Simulation summary

Task: estimate the r2SCAN+D3(BJ)-ATM result for SrZrO3 (P21/m).
Answer: relative permittivity εr (electronic contribution, averaged over directions) 3.104 and n∞ (orientational average) 1.762

Task: estimate the DFT (PBEsol) result for Au3VTe4 (P-43m) (remark: doubtful).
Answer: relative permittivity εr (electronic contribution, averaged over directions) 13.30 and n∞ (orientational average) 3.648

Task: estimate the DFT (PBEsol) result for VNbLu2O8 (I-4, tetragonal).
Answer: relative permittivity εr (electronic contribution, averaged over directions) 5.207, n∞ (orientational average) 2.282 and optical birefringence (extraordinary minus ordinary) -0.097

Task: estimate the DFT (PBEsol) result for orthorhombic caesium lead bromide (Pnma, orthorhombic).
Answer: relative permittivity εr (electronic contribution, averaged over directions) 4.086 and n∞ (orientational average) 2.021

Task: estimate the r2SCAN+D3(BJ) result for calcium pyrovanadate (P-1, triclinic) ([010] axis strained uniaxially by +1.5%).
Answer: relative permittivity εr (electronic contribution, averaged over directions) 3.752 and n∞ (orientational average) 1.937

Q: What does DFT (PBEsol) give for Sn2ZnMgSe3Te (Cm, monoclinic) (remark: doubtful)?
A: The relative permittivity εr (electronic contribution, averaged over directions) is 15.75 and the n∞ (orientational average) is 3.969.

Task: estimate the r2SCAN meta-GGA result for thorium nitride chloride (P4/nmm, tetragonal).
Answer: relative permittivity εr (electronic contribution, averaged over directions) 5.446, n∞ (orientational average) 2.334 and optical birefringence (extraordinary minus ordinary) -0.188

Task: estimate the DFT (PBEsol) result for NbTaRb2S6 (Imm2, orthorhombic).
Answer: relative permittivity εr (electronic contribution, averaged over directions) 6.661 and n∞ (orientational average) 2.581

Task: estimate the DFT (PBEsol) result for Ga3SnCN3 (Pm) (remark: doubtful).
Answer: relative permittivity εr (electronic contribution, averaged over directions) 7.196

Q: What does HLE16 give for PbRhTiLi (F-43m, cubic) (P = 5 GPa) (remark: doubtful)?
A: The relative permittivity εr (electronic contribution, averaged over directions) is 27.95 and the n∞ (orientational average) is 5.287.

Q: What does r2SCAN meta-GGA give for MgCdSe2 (Pc)?
A: The relative permittivity εr (electronic contribution, averaged over directions) is 5.588 and the n∞ (orientational average) is 2.364.

Task: estimate the DFT (PBEsol) result for SrCu2GeS3Se (P1) (remark: doubtful).
Answer: relative permittivity εr (electronic contribution, averaged over directions) 8.183 and n∞ (orientational average) 2.861

Task: estimate the DFT (PBEsol) result for chalcopyrite zinc silicon diarsenide (P = 1 GPa) (remark: doubtful).
Answer: relative permittivity εr (electronic contribution, averaged over directions) 12.85 and n∞ (orientational average) 3.584
Measurements on ZnSiAs2 (I-42d) at ambient pressure find an electronic permittivity of 10.475 (along c). Measurements on ZnSiAs2 (chalcopyrite, I-42d) at ambient pressure find a refractive index of 3.19 (at 10600 nm).

Task: estimate the r2SCAN meta-GGA result for Zn4MgTe3Se2 (P1, triclinic).
Answer: relative permittivity εr (electronic contribution, averaged over directions) 6.737 and n∞ (orientational average) 2.596

Task: estimate the SG4 result for Al2S2BrI (Pmm2, orthorhombic).
Answer: relative permittivity εr (electronic contribution, averaged over directions) 5.039 and n∞ (orientational average) 2.245

Q: What does DFT (PBEsol) give for Ga3AlCa4O10 (Fmm2, orthorhombic)?
A: The relative permittivity εr (electronic contribution, averaged over directions) is 3.809 and the n∞ (orientational average) is 1.952.

Q: What does DFT (PBEsol) give for chalcopyrite SnMgP2 (+3.6% [110] uniaxial strain, lateral dimensions fixed) (remark: doubtful)?
A: The relative permittivity εr (electronic contribution, averaged over directions) is 9.705 and the n∞ (orientational average) is 3.115.

Task: estimate the AK13 result for MgCu2SiS4 (I-42m, tetragonal).
Answer: relative permittivity εr (electronic contribution, averaged over directions) 5.382 and n∞ (orientational average) 2.320

Task: estimate the r2SCAN meta-GGA result for CdZn3SeTe3 (Amm2) (+1% biaxial strain in the (010) plane) (remark: doubtful).
Answer: relative permittivity εr (electronic contribution, averaged over directions) 7.532 and n∞ (orientational average) 2.744

Task: estimate the PBEsol+U result for ZnBaOTe (P6_3mc, hexagonal).
Answer: relative permittivity εr (electronic contribution, averaged over directions) 6.052, n∞ (orientational average) 2.460 and optical birefringence (extraordinary minus ordinary) -0.354

Task: estimate the r2SCAN meta-GGA result for PbSnAu2Ag2O4 (C2, monoclinic) (-1% (001) biaxial strain) (remark: doubtful).
Answer: relative permittivity εr (electronic contribution, averaged over directions) 7.905 and n∞ (orientational average) 2.812

Task: estimate the r2SCAN meta-GGA result for CsK2Au3Bi2 (R-3m) (remark: doubtful).
Answer: relative permittivity εr (electronic contribution, averaged over directions) 9.735 and n∞ (orientational average) 3.120

Q: What does DFT (PBEsol) give for Pd2ZrO6 (P-31m, trigonal) (remark: doubtful)?
A: The relative permittivity εr (electronic contribution, averaged over directions) is 10.11 and the n∞ (orientational average) is 3.180.

Q: What does DFT (PBEsol) give for TaSr2NO3 (Cmcm, orthorhombic) (-3.6% (010) biaxial strain) (remark: doubtful)?
A: The relative permittivity εr (electronic contribution, averaged over directions) is 6.177 and the n∞ (orientational average) is 2.485.

Task: estimate the EV93 result for copper(I) tetracyanoborate (P-43m, cubic) ([001] axis strained uniaxially by -3%).
Answer: relative permittivity εr (electronic contribution, averaged over directions) 3.181, n∞ (orientational average) 1.784 and optical birefringence (extraordinary minus ordinary) -0.034

Task: estimate the DFT (PBEsol) result for CsKAuBi (Ama2) (remark: doubtful).
Answer: relative permittivity εr (electronic contribution, averaged over directions) 8.744 and n∞ (orientational average) 2.957

Task: estimate the DFT (PBEsol) result for SrCa2PbTe4 (P2/m).
Answer: relative permittivity εr (electronic contribution, averaged over directions) 8.471 and n∞ (orientational average) 2.910

Q: What does r2SCAN+D4 give for ordered MgP0.5Sb1.5 (Cmc2_1, orthorhombic) (remark: doubtful)?
A: The relative permittivity εr (electronic contribution, averaged over directions) is 13.81 and the n∞ (orientational average) is 3.716.

Q: What does DFT (PBEsol) give for ordered Cs2Se0.5S2.5 (Cm, monoclinic) (at the lattice parameters of Fr4SeS5) (remark: doubtful)?
A: The relative permittivity εr (electronic contribution, averaged over directions) is 4.171 and the n∞ (orientational average) is 2.042.

Q: What does r2SCAN+D3(BJ) give for β-trisilicon tetranitride (P6_3/m, hexagonal) (strained +1.12% in shear between [0001] and [1-100])?
A: The relative permittivity εr (electronic contribution, averaged over directions) is 4.005 and the n∞ (orientational average) is 2.001.
When unstrained Si3N4 (P63/m) is measured, the electronic permittivity is 4. When unstrained Si3N4 (β, P63/m) is measured, the refractive index is 2.05 (at 589 nm, least principal value).

Task: estimate the r2SCAN+D4 result for NH4At (P-43m, cubic).
Answer: relative permittivity εr (electronic contribution, averaged over directions) 3.713, n∞ (orientational average) 1.927 and optical birefringence (extraordinary minus ordinary) 0.000

Q: What does r2SCAN meta-GGA give for TiRb2Br4Cl2 (I4/mmm, tetragonal)?
A: The relative permittivity εr (electronic contribution, averaged over directions) is 3.494 and the n∞ (orientational average) is 1.869.